1. NpCl3 in P63/m: DFT (r2SCAN) computed band gap 1.34 eV
2. B5Al2As3Sb4 in R3m, no. 160: hybrid DFT (HSE06) computed band gap 0.00 eV
3. CuZn5Ga4 in R-3m, no. 166: HSE12s computed band gap 0.00 eV
4. MnCrF5 in C2/c, no. 15: hybrid DFT (HSE06) computed band gap 3.74 eV
5. PdPt3Se8 in R-3, no. 148, +0.8% biaxial strain parallel to (0001): v2-sregTM computed band gap 0.00 eV
6. RbKCu4Cl4I2 in Pm, +1.5% biaxial strain in the (100) plane: hybrid DFT (HSE06) computed band gap 3.44 eV
7. Ag4SnSiS2Te4 in Cm, no. 8, uniaxial strain ε = +1.2% along [010]: r2SCAN-L computed band gap 0.27 eV
8. CrMoO3 in R-3c, no. 167: DFT-PBEsol computed band gap 0.00 eV
9. Nb3W3Mo2 in Cmm2, +3% uniaxial strain along [100]: hybrid DFT (HSE06) computed band gap 0.00 eV
10. CsRbSn2O3 in R-3m, +3.6% shear strain between [1-100] and [0001]: hybrid DFT (HSE06) computed band gap 1.82 eV
11. Ti3SnO8 in P2, no. 3, uniaxial strain ε = -0.75% along [100]: SCAN+rVV10 computed band gap 2.79 eV
12. Cs2LiCrH6 in P-3m1, no. 164, spin polarisation off: revTPSS computed band gap 0.00 eV
13. SrHOBr in P63mc, no. 186: hybrid DFT (HSE06) computed band gap 5.73 eV
14. Ca2BO3F in R-3c, no. 167, lattice parameters set to Cd2BO3F values: hybrid DFT (HSE06) computed band gap 5.30 eV
15. Ba2CdN2 in I4/mmm, no. 139, uniaxial strain ε = +1% along [110]: HSE06@PBE computed band gap 1.10 eV
16. Hf2TiSe6 in R-3, no. 148, lattice parameters set to Hf2ZrSe6 values: rev-vdW-DF2 (remark: doubtful: the gap is so narrow that the bands may be crossed or inverted) computed band gap 0.12 eV
17. Hf2Ag in Cmmm: PBEsol+SOC computed band gap 0.00 eV
18. chalcopyrite-type CuPN2, +2.4% biaxial strain parallel to (001): hybrid DFT (HSE06) computed band gap 3.40 eV
19. MnFe8Pt2Pd in Amm2, +2.25% shear strain between [001] and [010]: hybrid DFT (HSE06) (remark: not the ground state) computed band gap 0.00 eV
20. Y2TaN3O in Immm, no. 71: hybrid DFT (HSE06) computed band gap 1.21 eV
21. C6H4N2O4 in P21/c, at 4.5 GPa: DFT (LDA) computed band gap 2.03 eV
22. Ca3GeO in Imma, no. 74, uniaxial strain ε = +0.75% along [010]: DFT (r2SCAN) computed band gap 0.36 eV [experiment: Ca3GeO (Imma): optical gap = 0.8 eV (from a Tauc plot for a direct gap, at room temperature, by diffuse reflectance, on a pressed powder)]
23. WAg2Ni2 in C2/m, no. 12, biaxially strained by -3% in the (001) plane, cell otherwise fixed: DFT (r2SCAN) computed band gap 0.00 eV
24. C18H12N4 in P-1, no. 2, under an applied pressure of 2 GPa: HISS computed band gap 2.38 eV